Task: estimate the PBEsol result for ScAuSn [P6₃/mmc, No. 194].
Answer: calculated band gap 0.0 eV

Task: estimate the PBEsol result for PbTi₂RuO₆ [Fm-3m, No. 225] (at 8 GPa).
Answer: calculated band gap 0.0 eV

Task: estimate the HSE06 result for RaMnSO₆ [P312, No. 149] (at 6 GPa).
Answer: calculated band gap 3.7 eV

Task: estimate the BEEF-vdW result for Pd₃CuSn₂Sb₆ [R-3, No. 148].
Answer: calculated band gap 0.0 eV

Q: What does CAM-B3LYP give for Ga5PSb4 [I-4] (at 3 GPa)?
A: The calculated band gap is 3.6 eV.

Q: What does PBEsol give for SrAg₃Al₂ [P6/mmm, No. 191] ([0001] axis strained uniaxially by +1.5%)?
A: The calculated band gap is 0.0 eV.

Q: What does HISS give for Mg₄Pt₂PdIn [R-3m, No. 166]?
A: The calculated band gap is 0.0 eV.

Task: estimate the SCAN result for VWGe₄ [C2/m, No. 12] (-1.6% (100) biaxial strain).
Answer: calculated band gap 0.0 eV

Q: What does DD-PBE0+SOC give for C₂H₆ISb [Pbca, No. 61]?
A: The calculated band gap is 4.2 eV.

Q: What does rSCAN give for SrMgLa₂O₅ [Immm, No. 71]?
A: The calculated band gap is 3.2 eV.

Task: estimate the DD-RSH-CAM result for paratellurite (TeO₂) (+2% (001) biaxial strain).
Answer: calculated band gap 4.6 eV
Measurements on TeO2 (P41212) find an optical gap of 3.69 eV (from a Tauc plot for an indirect gap, at room temperature, by diffuse reflectance, on a powder).

Q: What does evGW@r2SCAN give for BaZrO₃ [I4/mcm, No. 140] (applied [100]–[001] shear of +4.5%)?
A: The calculated band gap is 5.3 eV.
In experiments on unstrained BaZrO3 (cubic perovskite, Pm-3m), the band gap is 4.8 eV (powder, UV-visible spectroscopy).

Task: estimate the HSE06 result for ordered Mg₀.₅Cd₀.₅Te [P4/mmm, No. 123].
Answer: calculated band gap 0.0 eV

Q: What does HSEsol give for AlB₃N₂As₂ [Pmm2, No. 25]?
A: The calculated band gap is 0.3 eV.

Task: estimate the r2SCAN+SOC result for Ti₆CoPt [I4/mmm, No. 139] (-1% (001) biaxial strain).
Answer: calculated band gap 0.0 eV

Task: estimate the WC result for hcp Fe (↑↑↓).
Answer: calculated band gap 0.0 eV
When Fe (phase not stated) is measured, the band gap is 0 eV (a metal, no gap).

Task: estimate the PBEsol result for MnPt₄Cd₃ [Pmmm, No. 47].
Answer: calculated band gap 0.0 eV

Q: What does LDA give for PtPd₅ [C2/m, No. 12]?
A: The calculated band gap is 0.0 eV.

Q: What does HSE06 give for AlPd₃ [Pm-3m, No. 221] (lattice fixed to that of CrPd₃)?
A: The calculated band gap is 0.0 eV.

Q: What does r2SCAN give for Ag₃AsO₃ [R3c, No. 161] (+1.5% (0001) biaxial strain)?
A: The calculated band gap is 2.1 eV.

Task: estimate the TPSS result for WGeO4 [Pnna] (-1% biaxial strain in the (001) plane).
Answer: calculated band gap 1.2 eV

Q: What does GW (G₀W₀@r2SCAN) give for trirutile Li₂TiF₆ (+0.8% (100) biaxial strain)?
A: The calculated band gap is 8.8 eV.

Task: estimate the PBEsol result for Mn₃Co₂PtIr₂ [Fmm2, No. 42] (lattice fixed to that of Mn₃Co₂PtNi₂).
Answer: calculated band gap 0.0 eV

Task: estimate the AM05 result for Au₈Ag [I4/mmm, No. 139].
Answer: calculated band gap 0.0 eV

Task: estimate the HSE06 result for ordered Hg₀.₇₅Zn₀.₂₅S₀.₇₅Te₀.₂₅ [Pm, No. 6].
Answer: calculated band gap 0.6 eV

Q: What does r2SCAN give for Li₂UO₄ [Cmmm, No. 65]?
A: The calculated band gap is 2.2 eV.

Task: estimate the HSE06@PBE result for a two-dimensional structure of CdBr₂.
Answer: calculated band gap 4.4 eV

Q: What does HSE06+D3 give for C₇H₈O₂Te [P-1, No. 2]?
A: The calculated band gap is 3.0 eV.

Task: estimate the PBEsol result for Ru₄CoAl₅ [P4/mmm, No. 123] (lattice fixed to that of Cu₄CoAl₅).
Answer: calculated band gap 0.0 eV

Task: estimate the r2SCAN result for ordered Hf₀.₅Zr₀.₅Si [P4/mmm, No. 123] ([100] axis strained uniaxially by +3%).
Answer: calculated band gap 0.0 eV

Task: estimate the PBEsol result for Sc2MnCuSi4 [Amm2] (on the lattice of Sc2MnCuGa4).
Answer: calculated band gap 0.0 eV

Q: What does LDA give for FeZn6 [Fm-3m] (spins ferromagnetic)?
A: The calculated band gap is 0.0 eV.